DFT results

At the MACE-MPA-0 (machine-learned potential) level, Zr5SiSb3 [P63/mcm, #193] shows a heat of formation of -0.81 eV atom⁻¹.
At the SCAN level, Si substituting for Ga (site 4 of 5) in Ga5AlSb6 [P3m1] (1 in 15) shows a theoretical HOMO-LUMO gap of 0.000 eV.
At the PBE level, C54 TiSi2 [Fddd] shows an a of 4.806 angstrom, a lattice parameter b of 8.267 angstrom, a unit cell dimension c of 8.557 angstrom, a mass density of 4.065 g/cm3, a ⟨d_NN⟩ of 2.541 angstrom and a smallest interatomic separation of 2.533 angstrom. Measurements on it find a = 4.8, b = 8.27, c = 8.55 Å (quoted from Rosenkranz and Frommeyer, on the paper's own axes) and a density of 4.13 g/cm³ (pycnometry).
At the PBE level, substitutional manganese on the copper site (MnCu) (site 1 of 2) in Cu2InGaS4 (copper indium gallium sulfide) [I-4, #82] (1 in every 8 substituted) shows an a of 5.510 angstrom, a unit cell dimension c of 11.03 angstrom, a ⟨d_NN⟩ (dopant site, 4-fold coordination) of 2.385 angstrom and a volume change per atom of 1.454 %.
According to PBE+D3(BJ), Ga6TeS2Se3 [P321, #150] has a heat of formation of -0.57 eV atom⁻¹.
At the PBEsol level, a (100)-oriented surface of Ga4AlAs5 (gallium aluminum arsenide) [I-4, #82] (9.0 Å thick layer) shows a theoretical band-gap energy of 0.80 eV. In experiments on Al0.2Ga0.8As (alloy, F-43m), the band gap is 1.76 eV (film, low temperature, -400 mV bias, photocurrent onset).
According to RPBE, substitutional phosphorus on the oxygen site (PO) in a sheet of H2CdO2 (x_P = 7.14%) has a total spin magnetic moment of the cell of 1 Bohr magnetons and a max. atomic spin moment m_s of 0.252 Bohr magnetons.
At the r2SCAN level, a sheet of Pt2Se3Te [P3m1] (2 layers) (remark: doubtful) shows a work function Φ of 5.34 eV.
At the PBE level, Ba2SrSn3O9 [P-3m1] shows a mass density of 6.616 g/cm3, a ⟨d_NN⟩ of 2.249 angstrom, an a of 5.890 angstrom, a unit cell dimension c of 7.205 angstrom and a mean bond length at the Sn site for 6-fold coordination of 2.082 angstrom.
At the RPBE level, low quartz (SiO2) shows a theoretical smallest direct gap of 6.333 eV. In the lab, SiO2 (P42/mnm) shows an optical gap of 8.75 eV (single crystal, 290 K, optical absorption threshold).
At the PBEsol level, a (010)-oriented surface of HfSnO4 (hafnium tin oxide) [Cmmm, #65] (6.8 Å thick layer) shows a theoretical band-gap energy of 2.68 eV.
At the r2SCAN level, the (010) surface of GaAlSb2 [Cm] (11.2 Å film) shows a N(E) within ~0.2 eV of E_F of 0.260 states/eV per atom.
At the PBEsol level, the (100) surface of CsAg3S2 [C2/m] (21.9 Å film) shows a ⟨d_NN⟩ of 2.620 angstrom, a slab thickness between the outermost nuclei of 21.94 angstrom and a smallest interatomic separation of 2.289 angstrom.
According to PBE, the (001) surface of PdSe2 [Pa-3] (12.5 Å film) has a surface energy of 0.21 J/m^2.
At the LDA level, a (11-20)-oriented w-InN surface (7.0 Å thick layer) shows an ionization energy of 5.62 eV.
According to PBEsol, a neutral vacancy on the silicon sublattice (VSi) in WMoCSi [P3m1, #156] (36-atom host supercell) has a N(E) within ~0.4 eV of E_F of 0.474 states/eV per atom.